DFT results

optB88-vdW gives Cs2LiInF6 [#164] a bulk modulus B_0 of 32 GPa. PBEsol gives CuAuCdGeTe4 [#82] a lowest q = 0 optical phonon frequency ν_opt (minus sign if imaginary) of 27.83 cm-1. SevenNet-l3i5 (machine-learned potential) predicts that Sr2SnO3F2 [#129] has a bulk modulus B_0 of 83 GPa. LDA gives ordered Mg0.5Cd0.5SiP2 [#82] a conduction-band effective mass of 0.41 m_e. r2SCAN gives RbIn4 [#139] (remark: without LO-TO splitting) a maximum zone-center phonon frequency (no LO-TO splitting) of 151 cm-1. vdW-DF-cx predicts that Sc2Au2C [#166] has a mean density of states in a window of roughly ±0.2 eV centred on E_F of 0.255 states/eV per atom. PBEsol predicts that BaInAs [#156] has a mean atomic volume of 31.9 Å^3/atom. HSE06 predicts that K2Li4BiAs [#25] has a mean atomic volume of 26.2 Å^3/atom. r²SCAN50 predicts that NbCoSi [#216] (+4.5% uniaxial strain along [111], other dimensions held) has a calculated minimum vertical band gap of 3.600 eV. DD-RSH-CAM predicts that ordered Mg0.2Zn0.8O [#12] has a calculated minimum vertical band gap of 5.110 eV. In experiments on Mg0.2Zn0.8O (alloy, Fm-3m), the smallest direct gap is 4.73 eV (film, abstract says band gap). OFR2 predicts that SrNi2As2 [I4/mmm] has a mean atomic volume of 17.6 Å^3/atom. SCAN predicts that ScRhZnCd3 [#160] (remark: doubtful: the gap is so narrow that the bands may be crossed or inverted) has a calculated band-gap energy of 0.14 eV.